Calculated properties

1. orthorhombic stannic oxide (SnO2) in #31: MACE-MPA-0+D3(BJ) (machine-learned potential) formation energy -1.8 eV/atom; vs lab value: SnO2 (tetragonal, P42/mnm): formation enthalpy = -580.7 kJ/mol (298 K)
2. tetragonal AgGaMg2Te4 in #121: AM05 elastic constant C33 49.51 GPa, elastic constant C44 17.73 GPa, Poisson's ratio (Hill average) 0.347, longitudinal speed of sound in a polycrystal 3.448 km/s, transverse speed of sound in a polycrystal 1.670 km/s, elastic Debye temperature 175.7 K
3. triclinic GeP3SbSiZn2 in #1: LDA (remark: doubtful) mean electron effective mass 0.18 m_e
4. InAl5As3Sb3 in P3m1: r²SCAN mean electron effective mass 0.12 m_e
5. cubic NTi4 in #221: PBEsol+SOC density of states within about 0.2 eV of the Fermi level 0.982 states/eV per atom
6. cubic trihafnium tetranitride (Hf3N4) in #227: DD-r2SCANH theoretical smallest direct gap 2.149 eV; vs lab value: Hf3N4 (I-43d): band gap = 2.05 eV (soft X-ray absorption and emission spectroscopy)
7. tetragonal BiKLi2S4 in #121: HSE06 formation energy -0.8 eV/atom
8. orthorhombic AlGe2O6Ta in #25: r²SCAN theoretical band gap 2.3 eV
9. 2H-NbS2 in P63/mmc: PBEsol+DMFT theoretical band gap 0.0 eV; vs lab value: band gap = 0 eV (a metal, no gap)
10. tetragonal AlAs5Ga4 in #82: HSE06 (remark: doubtful: two programs disagree under PBEsol) density 4.925 g/cm³
11. trigonal Pt4S5Se3 in #156: r2SCAN+D3(BJ) density 8.372 g/cm³, mean distance to the nearest neighbour 2.418 Å, lattice constant a 7.231 Å, lattice constant c 5.158 Å, mean distance from the Pt site to its 6 nearest neighbours 2.435 Å
12. orthorhombic AgAuSn8 in #21, ε_biax = +2% in the (100) plane: HSE06 volume 26 Å³/atom
13. CaPtSiGe2 in I4mm: PBEsol theoretical band gap 0.0 eV
14. triclinic O5TaV in #2: r²SCAN theoretical band gap 2.0 eV
15. LaYRu2Co2B4 in C222, +1.5% uniaxial strain along [100], other dimensions held: r²SCAN theoretical band gap 0.0 eV
16. cubic BHfPt3 in #221: MACE-MPA-0 (machine-learned potential) volume 16 Å³/atom